{"formula": "CsBaIrH6", "sg": "F-43m", "case": "(110) surface, 8.8 Å film", "xc": "rSCAN", "ionization potential [eV]": 4.2}
{"formula": "spinel GeCu2O4", "case": "substitutional Cr impurity at the Cu site, sublattice concentration 1/8", "xc": "r²SCAN", "remark": "doubtful: the moment doesn't fit the electron count, so bands are partly filled on this k-mesh", "net spin moment of the cell [μB]": 2.395, "largest spin moment on one atom [μB]": 2.558}
{"formula": "Zr4BTe4", "sg": "C2/m", "case": "(010) surface, 3.7 Å film", "xc": "PBEsol", "work function [eV]": 4.1}
{"formula": "Ga2 In1 N4 Sc1", "sg": "C2/m, No. 12", "case": "neutral Ga-on-Sc antisite, 32-atom supercell", "xc": "r²SCAN", "mean outward shift of the defect site's first shell of neighbours [Å]": -0.070, "largest shift of a host atom [Å]": 0.085}
{"formula": "(1 0 0) La1 Ni2 P1 Sn1 surface", "sg": "P4/nmm, No. 129", "case": "film thickness 4.3 Å", "xc": "HSE06", "theoretical band gap [eV]": 0.0}
{"formula": "Zn2PN3", "sg": "Cmc21", "xc": "HSE06", "theoretical widest gap near the Fermi level [eV]": 4.149, "theoretical gap between filled and empty levels [eV]": 4.149, "experiment": "band gap 3.8 eV (powder, 295 K, diffuse reflectance)"}
{"formula": "Bi2 C1 Sc2 Ti2", "sg": "I4/mmm, No. 139", "xc": "PET-MAD-S 1.6 (machine-learned potential)", "formation energy [eV per atom]": -0.8}
{"formula": "Bi1 In1 O2", "case": "film, in (10-10) orientation,, ≈9-Å-thick layer with the outermost Bi substituted by Au, indices in the ordered crystal's lattice basis", "xc": "r²SCAN", "work function [eV]": 4.2}
{"formula": "(0 1 0) Pb3 S1 Se3 Sn1 surface", "sg": "Cm, No. 8", "case": "film thickness 6.4 Å", "xc": "HSE12+SOC", "theoretical smallest direct gap [eV]": 1.252}
{"formula": "In3Ga5TeSe7", "sg": "P3m1", "case": "neutral In vacancy (site 3 of 3), 48-atom cell, from the pure elements", "xc": "rVV10", "formation energy [eV]": 2.0}
{"formula": "(10-10) α-UO3 surface", "sg": "P-3m1, No. 164", "case": "film thickness 9.8 Å", "xc": "rVV10+U", "ionization potential [eV]": 7.5}
{"formula": "(10-11) Al2 Ba1 O8 Ti2 surface", "sg": "P-3, No. 147", "case": "film thickness 12.3 Å", "xc": "HSEsol+SOC", "theoretical smallest direct gap [eV]": 5.790}
{"formula": "Ag2 Na1 S6 Tl3", "sg": "C2/m, No. 12", "xc": "PBEsol+D3(BJ)", "density of states within about 0.4 eV of the Fermi level [states/eV per atom]": 0.314}
{"formula": "TaRh4", "sg": "I4/mmm", "xc": "PET-OMat-S (machine-learned potential)", "elastic constant C44 [GPa]": 136.5, "Poisson's ratio (Hill average)": 0.294, "longitudinal speed of sound in a polycrystal [km/s]": 5.343, "transverse speed of sound in a polycrystal [km/s]": 2.888, "elastic Debye temperature [K]": 390.5}
{"formula": "Hf1 In2", "sg": "P4/mmm, No. 123", "case": "substitutional Ge impurity at the In site, sublattice concentration 1/16", "xc": "rMS-RPBEl", "remark": "doubtful: it includes the strain energy of another functional's geometry", "substitution energy [eV]": -0.2}
{"formula": "(0 1 0) Cu1 In1 Y4 surface", "sg": "P2_1/m, No. 11", "case": "film thickness 10.4 Å", "xc": "r²SCAN", "mean distance to the nearest neighbour [Å]": 2.923, "distance between the film's outermost nuclei [Å]": 10.16, "shortest distance between two atoms [Å]": 2.743}